First-principles data

When the (110) surface of B2 ZrCo (Pm-3m) is calculated with DFT-r2SCAN, the work function is 3.9 eV.

When the (10-10) facet of D019 Fe3Ga is calculated with DFT-r2SCAN, the work function is 4.7 eV.

We ran r²SCAN+rVV10 on the (010) facet of MnP-type IrSi (Pnma, No. 62) and found that its work function is 5.0 eV. When IrSi (Pnma) is measured, the work function is 5.08 eV (photoemission in UHV).

When the (101) facet of orthorhombic MgPtSr (Pnma, No. 62) is calculated with DFT-r2SCAN, the work function is 2.6 eV.

When the (105) facet of tetragonal Ag3Zr2 (P4/nmm, No. 129) is calculated with r²SCAN+rVV10, the work function is 4.1 eV.

When the (170) facet of orthorhombic In3Pd2Y3 (Cmcm, No. 63) is calculated with DFT-r2SCAN, the work function is 3.4 eV.

When the (112) facet of orthorhombic Cd2PdSr (Cmcm, No. 63) is calculated with DFT-r2SCAN, the work function is 3.2 eV.

We ran r²SCAN+rVV10 on the (20-1) facet of monoclinic C5Sc8 (C2/m, No. 12) and found that its work function is 4.0 eV.

When the (0001) facet of trigonal Co3Si2 (P-3m1, No. 164) (treated as non-magnetic) is calculated with DFT-r2SCAN, the work function is 4.4 eV.

We ran r²SCAN+rVV10 on the (110) surface of cubic BaPbO3 (Pm-3m) and found that its work function is 6.2 eV.

When the (201) facet of orthorhombic Pt3Sc2Si2 (Pbam, No. 55) is calculated with DFT-r2SCAN, the work function is 4.4 eV.

We ran r²SCAN+rVV10 on the (211) facet of tetragonal HgZr (P4/mmm, No. 123) and found that its work function is 3.9 eV.